In the lab, Cu3Nb2O8 (P-1) shows a band gap of 2.5 eV (film, 145 nm, 295 K, UV-vis absorption edge). When Ti_Nb in Cu3Nb2O8 in P-1, #2 (sublattice concentration 1/4) is calculated with HISS (remark: not the ground state; doubtful), the theoretical largest spacing between adjacent energy levels near the Fermi level is 2.088 eV.